orthorhombic Ge2SiN4 in Imma, (001)-plane biaxial strain: -2.25% by PBEsol+D3(BJ) -> theoretical minimum direct band gap 2.447 eV
tetragonal Ba2CoAgC in P4/mmm, P = 6 GPa by r²SCAN -> electronic density of states near the Fermi level (within about 0.2 eV) 0.522 states/eV per atom
tetragonal RhPt3Zn4 in P4/mmm, +4.5% [100]/[001] shear strain by LDA -> electronic density of states near the Fermi level (within about 0.2 eV) 0.206 states/eV per atom, strain energy E_s 9.821 meV per atom, shear component of the stress tensor 5.186 GPa
hexagonal MgYZn4 in P6/mmm by HSE -> min. optical phonon freq. at Γ (imag. as negative) 84.84 cm⁻¹
wurtzite silicon carbide, +1.2% [11-20]/[1-100] shear strain by GGA-PBEsol -> min. optical phonon freq. at Γ (imag. as negative) 252.4 cm⁻¹
tetragonal Sc2ZnSi2 in P4/mbm by SG4 -> volume per atom 16.8 Å³ per atom
rhombohedral Ba2ScRuO6 in R-3m, using the Ba2LaRuO6 cell parameters by HSE (remark: doubtful: differences from other cells or methods may come from unequal k-meshes, smearings or other settings) -> maximum site-projected spin moment 1.739 μ_B [experiment: unstrained Ba2ScRuO6 (Fm-3m): ordered moment 2.04 μB (for Ru, 3 K, neutron powder diffraction)]
hexagonal YZrSnC in P-6m2 by GGA-PBEsol -> min. optical phonon freq. at Γ (imag. as negative) 59.35 cm⁻¹, phonon contribution to the basal-plane electrical resistivity at 300 K 15.05 micro-ohm cm, c-axis ρ_e-ph at 300 K 111.0 micro-ohm cm, λ_ep 0.257, mean free path of electrons at 300 K 10.44 nm
triclinic Bi5SbWO12 in P1, +4.5% (010) biaxial strain, out-of-plane dimension fixed by AM05 -> theoretical energy band gap 2.45 eV
cubic Zr6CuAg in Pm-3 by GGA-PBEsol -> K_0 110 GPa
L12 FePt3, (001)-plane biaxial strain: -1.6% by PET-OMat-S (machine-learned potential) (remark: not the ground state; without LO-TO splitting) -> highest optical phonon frequency at Γ 190 cm⁻¹
NaTlSSe in I212121 by r²SCAN -> density 4.711 g/cm^3, mean nearest-neighbour distance 2.635 angstrom, a 6.557 angstrom, lattice parameter b 6.692 angstrom, mean bond length between the Na site and its 4 nearest neighbours 2.826 angstrom
triclinic Zn2SnSiSb2P2 in P1 by PBEsol+D3(BJ) -> ΔH_f -0.04 eV/atom
hexagonal MoSiB4 in P6/mmm by MACE-MPA-0 (machine-learned potential) -> volume per atom 9.6 Å³ per atom
L12 Mn3Ge in Pm-3m, (001)-plane biaxial strain: +2% by HSE (remark: doubtful) -> strain energy E_s 5.015 meV per atom, average of the two in-plane principal stresses (tension taken as positive) 2.078 GPa
WCu2 in P6/mmm by LDA -> electronic density of states near the Fermi level (within about 0.2 eV) 0.846 states/eV per atom, average Fermi velocity 2.847 10⁵ m/s
ZnCl2 in I-42d by r²SCAN -> volume per atom 25.8 Å³ per atom [experiment: ZnCl2 (P21/c): volume 25.10 Å³/atom (diffraction)]
Al2CO in R-3m by r²SCAN -> electron effective mass 0.31 m_0
cubic Ca4H3F5 in P-43m by r²SCAN -> volume per atom 13.4 Å³ per atom
orthorhombic HZO in Pmn21, -1.5% uniaxial strain parallel to [100] by HSE -> theoretical minimum direct band gap 4.483 eV
monoclinic GeSiO4 in P2/c by GGA-PBEsol -> elastic Debye temperature θ_D 911.5 K
monoclinic CsKWO2F4 in Cm, (001)-plane biaxial strain: -1.5% by GGA-PBEsol -> min. optical phonon freq. at Γ (imag. as negative) 34.49 cm⁻¹, one-third of the trace of the high-frequency dielectric tensor 2.595, long-wavelength index of refraction (isotropic average) 1.611
tetragonal AgAlSiTe4 in I-4 by PET-OMAD-S (machine-learned potential) -> elastic tensor component C44 27.06 GPa, VRH Poisson's ratio 0.251, polycrystalline P-wave velocity 3.286 km s⁻¹, polycrystalline transverse sound velocity 1.894 km s⁻¹, elastic Debye temperature θ_D 202.4 K
monoclinic BeCdZnS3 in Cm by GGA-PBEsol -> volume per atom 18.9 Å³ per atom